Computed values

Formula & Space group & System & Functional & Remark & Result & expt. \\
\hline
TiAl & Pmmm & - & PBE & - & unit-cell edge length a 3.071 angstrom; b lattice parameter 3.816 angstrom; c-axis length 8.594 angstrom & - \\
MgZn5Se6 & Pmm2 & neutral Zn vacancy (site 2 of 3), 24-atom cell, from the pure elements & PET-OMat-S (machine-learned potential) & - & formation energy E_f 3.30 eV & - \\
monoclinic ZnSiO₃ & C2/m & - & PBE & - & unit-cell edge length a 12.31 angstrom; b lattice parameter 2.855 angstrom; c-axis length 5.818 angstrom; density ρ 4.775 g cm⁻³; average nearest-neighbour interatomic distance 1.776 angstrom; conventional unit cell angle β 105.8 ° & ZnSiO3 (amorphous): density = 3.86 g/cm³ (glass) \\
Ga3BAs4 & P-43m & neutral H interstitial, 32-atom cell, from the pure elements & PW91 & doubtful: it includes the strain energy of another functional's geometry & formation energy E_f 0.79 eV & - \\
ScAlB2N4 & Pm & neutral Al vacancy, 32-atom cell & PBE & - & net spin magnetization integrated over the cell 1.03 Bohr magnetons; largest single-site spin moment (m_max) 0.250 Bohr magnetons & - \\
monoclinic TaNb₃P₄ & C2 & - & PBEsol & - & density ρ 7.800 g cm⁻³; average nearest-neighbour interatomic distance 2.515 angstrom; unit-cell edge length a 4.694 angstrom; b lattice parameter 11.28 angstrom; c-axis length 4.694 angstrom; conventional unit cell angle β 90.09 ° & - \\
Ta & Im-3m & (110) surface, 11.6 Å film & PET-OMat-S (machine-learned potential) & - & surface energy γ 2.22 J/m^2 & Ta (bcc, Im-3m): mean surface energy = 2.8 J/m² \\
trigonal ScAgGe & P31m & neutral interstitial Ag (Agᵢ), 27-atom host supercell, chemical potentials taken from the elemental phases & rev-vdW-DF2 & doubtful: it includes the strain energy of another functional's geometry & formation energy E_f 3.51 eV & - \\
trigonal Al₆SbP₂As₃(101̄0) surface & P31m & 18.1 Å slab & PET-OMAD-S+D3(BJ) (machine-learned potential) & - & surface energy γ 1.08 J/m^2 & - \\
Ru2Ir & P-3m1 & (0001) surface, 19.7 Å film & WC & doubtful: it includes the strain energy of another functional's geometry & surface energy γ 3.18 J/m^2 & - \\
orthorhombic LaNi₂Si₂ & Fmmm & - & PET-OMat-S (machine-learned potential) & - & atomic volume 16.3 Å³/atom & - \\
Ge2SSe & - & neutral Se vacancy in a sheet, 32-atom cell & revPBE & doubtful & conduction band minimum below the vacuum level 3.42 eV & - \\
tetragonal Ca₂Pb₃Sb₃ & P4̄m2 & - & PET-OMat-S (machine-learned potential) & - & atomic volume 29.4 Å³/atom & - \\
monoclinic PtPdSe₄(010) surface & P2₁/c & 11.6 Å slab & PBEsol & - & E_vac − EF 5.00 eV & - \\
rhombohedral GeSi₃(112̄0) surface & R3m & H-capped slab of thickness 3.9 Å & PBE & - & conduction band minimum below the vacuum level 2.87 eV & - \\
monoclinic BiSb(001) surface & P2/c & 12.8 Å slab & PET-MAD-S 1.6 (machine-learned potential) & - & surface energy γ 0.23 J/m^2 & - \\
β-GaS & - & two-dimensional crystal, thickness of 3 layers & HSE06@PBE & - & conduction band minimum below the vacuum level 3.73 eV & - \\
monoclinic Hf₃S₄Se₂ & Cm & - & PBE+D3(BJ) & - & atomic volume 22.5 Å³/atom & - \\
ZrN & - & (10-10) film, about 8 Å thick, with Ti for the outermost Zr & PBEsol & - & density of states within about 0.2 eV of the Fermi energy 0.373 states/eV per atom & - \\
rhombohedral InGaAsSb(112̄0) surface & R3m & 6.6 Å slab & PBE & - & E_vac − E_VBM 4.78 eV & - \\
ScTlSe2 & R-3m & (11-20) surface, 3.9 Å film & PBEsol & - & E_vac − E_VBM 5.58 eV & - \\
monoclinic PtPdSi₂ & P2₁/m & - & PBE & doubtful: it includes the strain energy of another functional's geometry & formation enthalpy -0.59 eV atom⁻¹ & - \\
gray antimony (Sb) & - & (112̄0) surface, 17.3 Å slab & PBEsol & - & density of states within about 0.2 eV of the Fermi energy 0.320 states/eV per atom & - \\
rutile TiO₂(101) surface & P4₂/mnm & 12.5 Å slab & PBE & - & E_vac − E_VBM 6.60 eV & TiO2 (P42/mnm): ionisation energy = 7.57 eV (single crystal, (001) face, UPS work function plus XPS valence-band edge) \\
orthorhombic ZrHfGeSiO₈ & Pmmm & - & PBE & - & polycrystalline transverse sound velocity 4.026 km s⁻¹; Debye characteristic temperature from elastic data 598.6 K & - \\
β-cristobalite SiO₂(110) surface & I4̄2d & 5.3 Å slab & r²SCAN & - & conduction band minimum below the vacuum level 2.89 eV & SiO2 (amorphous): electron affinity = 0.9 eV (300 K, approximate) \\
orthorhombic Ba₂CuO₃(010) surface & Immm & 8.2 Å slab & PBE & - & theoretical minimum direct band gap 0.767 eV & - \\
2H-SiC & - & neutral Si antisite on the C site (Si_C), +1.5% biaxial (0001) strain, 36-atom supercell, C-rich conditions & r²SCAN & doubtful: it includes the strain energy of another functional's geometry & formation energy E_f 4.47 eV & - \\
hexagonal B₄P₃N & P6₃mc & - & SevenNet-l3i5 (machine-learned potential) & - & polycrystalline transverse sound velocity 6.386 km s⁻¹; Debye characteristic temperature from elastic data 966.5 K & - \\
wurtzite AlP(101̄0) surface & - & 16.7 Å slab & AM05 & doubtful: it includes the strain energy of another functional's geometry & surface energy γ 0.86 J/m^2 & - \\
tetragonal TiCu & P4/nmm & neutral Cu vacancy (V_Cu), -1.5% biaxial (001) strain, 32-atom supercell, Cu-rich conditions & PET-MAD-S 1.6 (machine-learned potential) & - & formation energy E_f 1.08 eV & - \\
trigonal BaSb₂O₆ & P3̄1m & Hf-on-Sb substitution (Hf_Sb), 1/6 substitution & PBEsol & - & unit-cell edge length a 5.393 angstrom; c-axis length 5.711 angstrom; average of the 6 shortest interatomic distances from the doping site 2.072 angstrom; relative change in volume per atom 0.629 % & - \\